First-principles data

cubic GeTe (Fm-3m) (pressure: 2 GPa) was studied in r2SCAN, where its unit-cell edge length a equals 5.906 Å, its ρ<sub>calc</sub> equals 6.456 g cm⁻³, its average nearest-neighbor distance equals 2.953 Å, its shortest center-to-vertex distance in the Ge coordination polyhedron equals 2.953 Å, its maximum distance from Ge to its first-shell neighbors equals 2.953 Å and its volume strain ε<sub>V</sub> equals -3.410 %. Measurements on GeTe (NaCl type, Fm-3m) at ambient pressure find a = 5.986 Å. Measurements on GeTe (halite, Fm-3m) at ambient pressure find a density of 6.14 g/cm³.
AsS (C2/c) (pressure: 1.5 GPa) was studied in HSE06+D3, where its unit-cell edge length a equals 9.857 Å, its lattice constant b equals 8.744 Å, its unit-cell edge length c equals 8.996 Å, its ρ<sub>calc</sub> equals 3.769 g cm⁻³, its average nearest-neighbor distance equals 2.221 Å and its shortest center-to-vertex distance in the S coordination polyhedron equals 2.217 Å. Experimentally, AsS (C2/c) has a = 9.958, b = 9.311, c = 8.867 Å (single crystal, single-crystal X-ray diffraction, on the paper's own axes). Experimentally, AsS (realgar, P21/c) at ambient pressure has a density of 3.6 g/cm³ (given as specific gravity).
Within r2SCAN+rVV10, PdSiSe<sub>3</sub> (C2/m) (uniaxial strain ε = +1% along [100]) is found to have a unit-cell edge length a of 14.77 Å, a lattice constant b of 3.581 Å, a unit-cell edge length c of 9.455 Å, a ρ<sub>calc</sub> of 5.129 g cm⁻³, an average nearest-neighbor distance of 2.323 Å and a shortest center-to-vertex distance in the Si coordination polyhedron of 2.286 Å.
MgVI<sub>4</sub> (C2/m) (parallel (FM) spin order) was studied in rev-vdW-DF2, where its unit-cell edge length a equals 7.119 Å, its lattice constant b equals 4.110 Å, its unit-cell edge length c equals 13.69 Å, its ρ<sub>calc</sub> equals 4.908 g cm⁻³ and its average nearest-neighbor distance equals 2.875 Å.
Within HSE06, SrScF<sub>5</sub> (Immm) is found to have a unit-cell edge length a of 4.080 Å, a lattice constant b of 6.986 Å, a unit-cell edge length c of 8.698 Å, a ρ<sub>calc</sub> of 3.049 g cm⁻³ and an average nearest-neighbor distance of 2.063 Å.
TiSnPtSe<sub>6</sub> (P312) (pressure: 2 GPa) was studied in r2SCAN+rVV10, where its unit-cell edge length a equals 6.357 Å, its unit-cell edge length c equals 5.880 Å, its ρ<sub>calc</sub> equals 6.742 g cm⁻³, its average nearest-neighbor distance equals 2.546 Å, its shortest center-to-vertex distance in the Ti coordination polyhedron equals 2.574 Å and its maximum distance from Ti to its first-shell neighbors equals 2.574 Å.
Ag<sub>2</sub>CuIn<sub>2</sub> (C2/m) (+1.5% (010) biaxial strain) was studied in r2SCAN, where its unit-cell edge length a equals 11.06 Å, its lattice constant b equals 2.989 Å, its unit-cell edge length c equals 7.353 Å, its ρ<sub>calc</sub> equals 8.881 g cm⁻³, its average nearest-neighbor distance equals 2.706 Å and its shortest center-to-vertex distance in the Cu coordination polyhedron equals 2.688 Å.
Within r2SCAN, ordered HfTe<sub>0.25</sub>Se<sub>0.75</sub> (C2) is found to have a unit-cell edge length a of 5.102 Å, a lattice constant b of 12.50 Å, a unit-cell edge length c of 5.101 Å, a ρ<sub>calc</sub> of 11.01 g cm⁻³, an average nearest-neighbor distance of 2.725 Å and a β (conventional cell) of 90.25 degrees.
Within HSE06+D3, C<sub>8</sub>H<sub>4</sub>N<sub>2</sub>S<sub>2</sub> (P2<sub>1</sub>/c) (pressure: 3 GPa) is found to have a unit-cell edge length a of 3.629 Å, a lattice constant b of 15.84 Å, a unit-cell edge length c of 6.621 Å, a ρ<sub>calc</sub> of 1.949 g cm⁻³, an average nearest-neighbor distance of 1.260 Å and a shortest center-to-vertex distance in the H coordination polyhedron of 1.079 Å.
LiO (Cmce) was studied in HSE06, where its unit-cell edge length a equals 5.260 Å, its lattice constant b equals 5.143 Å, its unit-cell edge length c equals 5.138 Å, its ρ<sub>calc</sub> equals 2.192 g cm⁻³ and its average nearest-neighbor distance equals 1.721 Å. In experiments on LiO (hexagonal, P63/mmc), the density is 2.31 g/cm³ (298 K).
C6NH6Br3 (P21/m) (-3% biaxial strain in the (001) plane) was studied in r2SCAN+D3(BJ), where its unit-cell edge length a equals 8.042 Å, its lattice constant b equals 6.301 Å, its unit-cell edge length c equals 8.765 Å, its ρ<sub>calc</sub> equals 2.559 g cm⁻³, its average nearest-neighbor distance equals 1.303 Å and its shortest center-to-vertex distance in the H coordination polyhedron equals 1.041 Å.
TiSn3S7Se (R3m) (-2% uniaxial strain along [0001]) was studied in HSE06, where its unit-cell edge length a equals 7.472 Å, its unit-cell edge length c equals 17.06 Å, its ρ<sub>calc</sub> equals 4.272 g cm⁻³, its average nearest-neighbor distance equals 2.503 Å, its shortest center-to-vertex distance in the Sn coordination polyhedron equals 2.559 Å and its maximum distance from Sn to its first-shell neighbors equals 2.674 Å.